rev-vdW-DF2 predicts that a (100) slab of CoNiCu (P4/nmm) (4.9 Å film) has a theoretical band gap of 0.00 eV. PBEsol predicts that Ta4IrPdNi2Si8 (Cm) has a formation energy of -0.45 eV per atom. r2SCAN gives a neutral Si vacancy (next to 10 Mo) in Mo10Si5P (C2) (32-atom cell) a density of states within about 0.4 eV of the Fermi level of 0.622 states/eV per atom. optB88-vdW gives S_Te (3-fold site) in rhombohedral dibismuth tritelluride (R-3m) (1 in 21) a theoretical widest gap near the Fermi level of 0.465 eV and a theoretical gap between filled and empty levels of 0.465 eV. Measurements on undoped Bi2Te3 (R-3m) find a band gap of 0.15 eV (300 K). r2SCAN predicts that Ba2Cu2CoO2S2 (I4/mmm) has a largest spin moment on one atom of 2.421 μB. Experimentally, Ba2Cu2CoO2S2 (I4/mmm) has an ordered moment of 4.5 μB (for Co, 5 K, powder neutron diffraction). HSE06 gives neutral V_Ag (5-fold site) in Ca2Ag3AlSn4 (P-4m2) (30-atom cell, from the pure elements) (remark: doubtful: it includes the strain energy of another functional's geometry) a formation energy of 0.42 eV. r2SCAN predicts that YAlSi (P-62m) has a formation energy of -0.60 eV per atom. TM predicts that Hf_Mg in bridgmanite (magnesium metasilicate) (Pnma) (1 in 8) (remark: doubtful: it includes the strain energy of another functional's geometry) has a substitution energy of 5.31 eV.